DFT results

DFT-PBE run on SnO2 (space group P42/nmc) finished: density = 7.059 g/cm³, lattice constant a = 3.585 Å, lattice constant c = 5.518 Å [expt.: SnO2 (tetragonal, P42/mnm): density 7 g/cm³]
DFT (LDA) run on Co3Ge2 (space group P-6m2) finished: net moment = 0.29 μB per atom
DFT (LDA) run on trigonal Te finished: elastic constant C44 = 49.12 GPa, Poisson's ratio (Hill average) = 0.240, longitudinal speed of sound in a polycrystal = 3.335 km/s, transverse speed of sound in a polycrystal = 1.950 km/s, elastic Debye temperature = 202.6 K [expt.: C44 31.4 GPa (trigonal, single crystal), Poisson's ratio 0.33 (hexagonal), longitudinal speed of sound 2610 m/s (hexagonal, 293 K), transverse speed of sound 1.41 km/s (polycrystal, 98% dense, ultrasonic pulse-echo), Debye temperature 153 K (low temperature limit)]
DFT-PBEsol run on AlIn3N4 (space group R3m), (10-10) in-plane biaxial strain of -3%, no out-of-plane cell relaxation finished: calculated smallest direct gap = 0.194 eV
PET-OMAD-S (machine-learned potential) run on SnCuAg2 (space group Pmn21), shear strain of +4.5% between the [001] and [100] directions finished: energy relative to the unstrained cell = 3.555 meV/atom, shear stress = 1.421 GPa
DFT-PBE run on PtPdAu6 (space group P4/mmm), +2.4% biaxial strain in the (001) plane, other dimensions held (remark: doubtful) finished: energy relative to the unstrained cell = 18.06 meV/atom
DFT-PBE run on SrPbTi2O6 (space group I-42m), +1.5% biaxial strain in the (110) plane finished: lattice constant a = 5.598 Å, lattice constant c = 8.046 Å, density = 6.411 g/cm³, mean distance to the nearest neighbour = 2.127 Å, shortest distance from Ti to its first shell of neighbours = 1.960 Å, longest distance from Ti to its first shell of neighbours = 2.011 Å
SCAN run on GaLuO3 (space group Cm) finished: volume = 16.4 Å³ per atom
DFT-PBE run on AgNiMg2Sb2 (space group I-4c2) finished: energy of formation = -0.26 eV per atom
PBE+D3(BJ) run on SnMgO2 (space group P21/m) finished: mean distance from the Mg site to its 4 nearest neighbours = 2.007 Å
DFT (LDA) run on Li3NO4 (space group Pnma) (remark: doubtful) finished: hole mass (harmonic mean over directions) = 4.517 m_e
DFT (LDA) run on CdSnS2 (space group P4/mmm) finished: density of states within about 0.2 eV of the Fermi level = 0.195 states/eV per atom
PET-MAD-S 1.6+D3(BJ) (machine-learned potential) run on Zn2SSe (space group P-4m2) finished: lowest optical phonon at the zone centre (negative if imaginary) = 83.12 cm⁻¹
DFT-PBEsol run on Zn4Se3Te (space group Cm) finished: mean distance from the Zn site to its 4 nearest neighbours = 2.488 Å
MACE-MPA-0 (machine-learned potential) run on NiPd3Pt4Si8 (space group Pm) finished: lowest optical phonon at the zone centre (negative if imaginary) = 47.77 cm⁻¹
DFT-PBEsol run on MnLiAgS2 (space group I-4m2) (remark: not the ground state) finished: density of states within about 0.2 eV of the Fermi level = 0.297 states/eV per atom, spin polarisation near the Fermi level = 20.46 %, largest spin moment on one atom = 3.887 μB
SCAN run on TaTiRu3Co3 (space group P4mm), -1% biaxial strain in the (001) plane finished: density of states within about 0.2 eV of the Fermi level = 1.095 states/eV per atom
HSE06@PBE run on W3S5Se, sheet, +1.5% uniaxial strain along a shortest lattice vector (remark: doubtful) finished: ionization potential = 5.67 eV
LDA+U run on GeTiO4 (space group Cmmm) finished: volume = 9.9 Å³ per atom
DFT-PBE run on Al6SiGe (space group P-6m2), uniaxial [1-100] strain of +3% finished: mean transverse strain = -1.179 %
DFT-PBE run on MoTi4C5 (space group R-3m), uniaxial [0001] strain of +1.5% finished: calculated band gap = 0.00 eV
DFT-PBE run on MoHfN2 (space group P-6m2), under biaxial strain of +2% in the (0001) plane finished: strain normal to the (0001) plane = -1.582 %
DFT-PBEsol run on Ba3Ca (space group Pm-3m) (remark: doubtful) finished: density of states within about 0.2 eV of the Fermi level = 1.709 states/eV per atom, mean Fermi velocity = 2.995 10⁵ m/s
DFT-PBEsol run on MnAl (space group P4/mmm) (remark: not the ground state) finished: density of states within about 0.4 eV of the Fermi level = 1.392 states/eV per atom, largest spin moment on one atom = 1.559 μB [expt.: MnAl (τ, P4/mmm): ordered moment 1.94 μB (for Mn)]
GFN1-xTB (tight binding) run on GaInN2 (space group Cm) finished: volume = 14.9 Å³ per atom
DFT-PBEsol run on NiAs-type CrTe finished: volume = 20.8 Å³ per atom [expt.: volume 21.31 Å³/atom (diffraction)]
DFT-PBE run on Co2Ir (space group I4/mcm) finished: lattice constant a = 5.716 Å, lattice constant c = 4.990 Å, density = 12.64 g/cm³, mean distance to the nearest neighbour = 2.339 Å
HSE06@PBE run on NbTaSe5 (space group Cm) finished: calculated smallest direct gap = 1.321 eV
DFT-PBE run on Fe4S2TeSe (space group P-6m2) finished: density of states within about 0.2 eV of the Fermi level = 0.959 states/eV per atom
DFT-r2SCAN run on TiWAl6 (space group P4/mmm), -2.4% biaxial strain in the (001) plane finished: density of states within about 0.2 eV of the Fermi level = 0.236 states/eV per atom, energy relative to the unstrained cell = 19.85 meV/atom, mean in-plane stress, positive in tension = -9.016 GPa
revPBE run on Ni2In-type Co2Ge finished: volume = 11.8 Å³ per atom
DFT-PBE run on face-centered cubic Li finished: elastic constant C44 = 11.37 GPa, Poisson's ratio (Hill average) = 0.321 [expt.: Li (bcc, Im-3m): Poisson's ratio 0.359]